[r2SCAN] V2CP MAX phase [P63/mmc] (remark: without LO-TO splitting): top zone-centre optical mode = 641 cm⁻¹
[r2SCAN] cubic CaF₆Hf (remark: without LO-TO splitting): top zone-centre optical mode = 640 cm⁻¹
[PBEsol+U] NiAs-type nickel selenide (remark: without LO-TO splitting): top zone-centre optical mode = 219 cm⁻¹
[r2SCAN] cubic Ga₁₆Ir₇Zr₆ [Fm3̄m] (remark: has imaginary modes; without LO-TO splitting): top zone-centre optical mode = 271 cm⁻¹
[r2SCAN] KLuS2 [R-3m] (remark: without LO-TO splitting): top zone-centre optical mode = 286 cm⁻¹; vs observed: highest zone-centre phonon = 287 cm⁻¹ (single crystal, 300 K, Raman)
[r2SCAN] orthorhombic CaCd₂ [Imma] (remark: without LO-TO splitting): top zone-centre optical mode = 174 cm⁻¹
[r2SCAN] orthorhombic manganese aluminum germanide [Pnma] (remark: without LO-TO splitting): top zone-centre optical mode = 334 cm⁻¹
[r2SCAN] orthorhombic Ag₂O₃Sr [Pmmn] (remark: has imaginary modes; without LO-TO splitting): top zone-centre optical mode = 509 cm⁻¹
[r2SCAN] orthorhombic NS₃Sm₃ [Pnma] (remark: without LO-TO splitting): top zone-centre optical mode = 590 cm⁻¹
[r2SCAN+rVV10] tetragonal Br₅CsSn₂ [I4/mcm] (remark: has imaginary modes; without LO-TO splitting): top zone-centre optical mode = 181 cm⁻¹
[r2SCAN] monoclinic AlBiCa₂O₆ [P2₁/c] (remark: without LO-TO splitting): top zone-centre optical mode = 704 cm⁻¹
[r2SCAN+U] monoclinic Ca₂MnNbO₆ [P2₁/c] (remark: without LO-TO splitting): top zone-centre optical mode = 787 cm⁻¹
[r2SCAN+U] orthorhombic CsF₃OV [Pbam] (remark: without LO-TO splitting): top zone-centre optical mode = 1037 cm⁻¹
[r2SCAN+rVV10] Cd2Sn2As3P [C2] (remark: without LO-TO splitting): top zone-centre optical mode = 325 cm⁻¹
[r2SCAN] zinc blende gallium arsenide (remark: without LO-TO splitting): top zone-centre optical mode = 265 cm⁻¹; vs observed: highest zone-centre phonon = 269.1 cm⁻¹ (polycrystal, 295 K, micro-Raman)
[r2SCAN] Cs3PtH5 [P4/mbm] (remark: without LO-TO splitting): top zone-centre optical mode = 2079 cm⁻¹